Simulation summary

[GGA-PBE] AgIrLa2Sb2 in R3m, No. 160: heat of formation = -0.78 eV atom⁻¹
[GGA-PBEsol] Ga4AsP3 in P-43m: modulus of rigidity (Hill average) = 50.65 GPa, Young's modulus (Voigt–Reuss–Hill average) = 125.8 GPa, formation energy referenced to the F-43m phases of GaAs and GaP = 6.380 meV/atom, Poisson's ratio (Voigt–Reuss–Hill average) = 0.242, hardness (Vickers, empirical estimate) = 7.648 GPa, longitudinal sound velocity vl (polycrystalline) = 5.761 km s⁻¹
[GGA-PBE] Bi2Sb2S3Te3, neutral Te monovacancy (site 1 of 3) in a sheet, relative to the pure elements, supercell of 20 atoms: defect formation enthalpy ΔHf = 1.41 eV
[GGA-PBE] Fe3Re, film with its surfaces parallel to the (0001) planes, ~10 Å slab cut parallel to {0001} of the hexagonal parent structure, with Ir occupying the outermost Fe sites (remark: doubtful): density of states within about 0.2 eV of the Fermi energy = 0.875 states/eV per atom
[GGA-PBEsol] (11-20)-oriented B2NP surface in P3m1, No. 156, 10.1 Å thick layer: nearest-neighbor distance averaged over all atoms = 1.634 Å, film thickness t from the outermost nuclear positions = 9.421 Å, shortest interatomic distance = 1.446 Å
[HSE06@PBE] (11-20)-oriented GaBAs2 surface in R3m, No. 160, 3.7 Å thick layer: calculated Eg (direct) = 2.083 eV
[GGA-PBE] (11-20)-oriented Zn2Li2PAs surface in R3m, No. 160, 6.2 Å thick layer: nearest-neighbor distance averaged over all atoms = 2.462 Å, film thickness t from the outermost nuclear positions = 4.589 Å, shortest interatomic distance = 2.369 Å
[GGA-PBE] ScBa6Na in P-6m2, No. 187, neutral Na antisite on the Ba site (site 1 of 2), relative to the pure elements, supercell of 24 atoms: defect formation enthalpy ΔHf = 0.04 eV
[GGA-PBE] GeSi4 in Cm, No. 8: cell parameter a = 12.96 Å, b = 3.910 Å, unit-cell edge length c = 9.574 Å, crystal density = 2.909 g/cm³, nearest-neighbor distance averaged over all atoms = 2.379 Å, mean interatomic distance between germanium and its 4 nearest neighbouring atoms = 2.423 Å
[revPBE+D3(BJ)] Al3As2Sb in I-4m2, No. 119, neutral Al antisite on the As site, relative to the pure elements, supercell of 30 atoms (remark: doubtful: it includes the strain energy of another functional's geometry): defect formation enthalpy ΔHf = 3.50 eV
[r2SCAN+D3(BJ)] Al2Au2Th in Cmme, No. 67, Cd atom occupying an Au lattice site (5-fold site), 1 of 12 replaced: substitution energy = 1.67 eV
[PBE+D3(BJ)] trigonal Se in P3221, No. 154: cell parameter a = 4.039 Å, unit-cell edge length c = 5.135 Å, crystal density = 5.422 g/cm³, nearest-neighbor distance averaged over all atoms = 2.445 Å, mean interatomic distance between selenium and its 2 nearest neighbouring atoms = 2.445 Å [measured: a = 4.364, c = 4.959 Å (gray, hexagonal), density = 4.808 g/cm³ (hexagonal, 299 K)]
[GGA-PBEsol] Mo6IrPt in Pm-3: cell parameter a = 4.951 Å
[LDA] Ga2SeS, neutral Ga vacancy (next to 1 Ga and 3 Se) in a sheet, 36-atom cell (remark: doubtful: the moment doesn't fit the electron count, so bands are partly filled on this k-mesh): calculated largest gap near EF = 1.347 eV, calculated energy gap between occupied and unoccupied states = 0.000 eV
[GGA-PBEsol] Ir, film with its surfaces parallel to the (001) planes, approx. thickness 10 Å, Ru instead of the outermost Ir: nearest-neighbor distance averaged over all atoms = 2.625 Å, separation of the outermost nuclei along the surface normal = 7.441 Å, shortest interatomic distance between a substituted site and the remainder of the film = 2.604 Å
[GGA-PBE] C49 ZrSi2, Ga atom occupying a Si lattice site (next to 4 Si and 4 Zr), +1.2% (001) epitaxial strain, dopant fraction 1/20: cell parameter a = 3.750 Å, b = 14.98 Å, unit-cell edge length c = 3.659 Å, mean dopant-site bond length (CN = 8) = 2.764 Å, relative change in mean atomic volume = 0.164 %
[PBE0@PBE] PtSnSe3S, two-dimensional structure: calculated energy gap = 2.16 eV
[r²SCAN] zinc blende CdSe in F-43m, No. 216: cell volume per atom = 29.0 Å^3/atom [measured: CdSe (P63mc): volume = 28.05 Å³/atom (diffraction)]
[LDA] WTaC in P3m1, No. 156 (remark: doubtful: it includes the strain energy of another functional's geometry): heat of formation = -0.37 eV atom⁻¹
[r²SCAN] (110)-oriented CaCl2 surface in Fm-3m, No. 225, 9.4 Å thick layer (remark: doubtful: it includes the strain energy of another functional's geometry): surface energy per unit area = 0.29 J m-2
[GGA-PBEsol] TaNb2N3 in Amm2: density of states within about 0.4 eV of the Fermi energy = 0.143 states/eV per atom
[PET-OMAD-S (machine-learned potential)] rock salt ZrC: heat of formation = -0.94 eV atom⁻¹ [measured: formation enthalpy = -48.5 kcal/mol (298 K)]
[r²SCAN] (100)-oriented CdKSb surface in P4/nmm, No. 129, 14.4 Å thick layer: electron affinity = 2.67 eV
[GGA-PBEsol] TaC in I4/mmm: ρλ along the c-axis = 7.012 10⁻¹⁶ Ω m²